HSE gives AlGa3N3P (space group Pm) a computed band gap E_g of 0.5 eV.

r²SCAN-L gives Co5NiCu4 (space group P3m1) a D(E) averaged from about 0.4 eV below to about 0.4 eV above E_F of 0.808 states/eV per atom, a DOS spin polarization near E_F of -60.92 % and a largest local spin magnetic moment μ_spin of 1.714 Bohr magnetons.

r²SCAN predicts that ZrNb11Mo20 (space group I4/mmm) has an a-axis length of 9.070 Å and a c-axis length of 12.82 Å.

HSE03 predicts that a BaZrF6(110) slab (space group Cmme) (t_film = 6.3 Å) has an E_vac − E_VBM of 9.5 eV.

GGA-PBEsol predicts that a substitutional Ta impurity at the Ge site in MnGaGe (space group P4/nmm) (on 1 of 8 sublattice sites) has a D(E) averaged from about 0.4 eV below to about 0.4 eV above E_F of 0.528 states/eV per atom, a DOS spin polarization near E_F of -35.87 %, a net spin magnetization integrated over the cell of 11.49 Bohr magnetons and a largest local spin magnetic moment μ_spin of 2.013 Bohr magnetons.

r²SCAN gives Sb substituting for Si in Zr5Si3 (space group P-31m) (1 in 18) a D(E) averaged from about 0.4 eV below to about 0.4 eV above E_F of 0.492 states/eV per atom.

HSE gives the (010) surface of YGe2NbO6 (space group Amm2) (6.2 Å film) an average nearest-neighbour interatomic distance of 1.883 Å, a film thickness (nucleus to nucleus) of 5.712 Å and a minimum nearest-neighbour distance of 1.717 Å.

optB88-vdW predicts that ordered Cs2PbCl2I1.5Br0.5 (space group Amm2) has a hole eff. mass (directional harmonic avg.) of 0.490 m_e and a mixing energy relative to Cs2PbCl2Br2 and Cs2PbCl2I2 in the I4/mmm structure of 2.586 meV per atom.

r²SCAN predicts that a substitutional Ag impurity at the Rh site (9-fold site) in Rh2Al5 (space group P6_3/mmc) (on 1 of 8 sublattice sites) has an a-axis length of 7.973 Å, a c-axis length of 7.797 Å, an average bond length at the dopant site (9 nearest neighbors) of 2.584 Å and a volume change per atom of 1.381 %.

HSE gives a thin film exposing the (10-10) face of Hf2Si (thickness ≈ 12 Å) an E_vac − E_F of 3.9 eV.

HISS+SOC predicts that a TaNb2W3(110) slab (space group P4/mmm) (t_film = 6.8 Å) has a computed band gap E_g of 0.0 eV.

When LiSO3F (C2/m) is measured, a = 8.54, b = 7.62, c = 4.98 Å (crystal structure determination, on the paper's own axes). r²SCAN+rVV10 predicts that LiSO3F (space group C2/m) has an a-axis length of 8.433 Å, a lattice parameter b of 7.460 Å, a c-axis length of 4.649 Å, a theoretical density of 2.409 g/cm³, an average nearest-neighbour interatomic distance of 1.538 Å and an interaxial angle β in the conventional cell of 92.40 °.

r²SCAN gives a neutral In-site vacancy in ordered In0.5Al0.5Sb (space group P-4m2) (cell size N_atoms = 32) a mean radial shift ⟨Δr⟩ of the defect's first neighbours (negative if inward) of -0.384 Å and a largest displacement of a host atom of 0.395 Å.

HSE gives a NaMg2InSe4(100) slab (space group I-42m) (t_film = 15.6 Å) a surface energy σ of 0.6 J m⁻².

PET-MAD-S 1.6 (machine-learned potential) gives a RbLi2F3(100) slab (space group I4/mmm) (t_film = 3.8 Å) a surface energy σ of 0.5 J m⁻².

SevenNet-0 (machine-learned potential) gives a neutral C interstitial in filled beta-Mn-type Mo3Ni2N (24-atom supercell, elemental reference states) an energy of formation of 1.0 eV.

PET-OMat-S (machine-learned potential) gives the (101) surface of WPt3Cu2 (space group P4/mmm) (10.7 Å film) a surface energy σ of 2.0 J m⁻².

SCAN+rVV10 predicts that Ba6PtS5 (space group C2/m) (remark: doubtful) has a m_e* of 1.27 m_e.

GGA-PBEsol predicts that the (101) surface of Nb8Ru (space group I4/mmm) (12.3 Å film) has a D(E) averaged from about 0.2 eV below to about 0.2 eV above E_F of 0.928 states/eV per atom.

rVV10 gives a neutral Se vacancy (site 3 of 5) in Sn3GeS3Se5 (space group P3m1) (48-atom cell) a net spin magnetization integrated over the cell of 0.097 Bohr magnetons and a largest local spin magnetic moment μ_spin of 0.014 Bohr magnetons.

r²SCAN gives a substitutional Mn impurity at the Ir site in Ca4IrO6 (space group R-3c) (on 1 of 4 sublattice sites) a computed widest gap in the density of states around E_F of 1.453 eV and a computed HOMO-LUMO gap of 0.000 eV.

TASK gives a ScSH(11-20) slab (space group P-6m2) (t_film = 5.2 Å) a conduction band minimum below the vacuum level of 3.0 eV.

HSE predicts that a neutral Ni-on-Sn antisite (6-fold site) in Ni3Sn4 (space group R-3m) (28-atom cell, Sn-rich) (remark: doubtful: it includes the strain energy of another functional's geometry) has an energy of formation of 3.1 eV.

GGA-PBEsol gives the (001) surface of CdZrF6 (space group Fm-3m) (16.9 Å film) a surface energy σ of 0.3 J m⁻².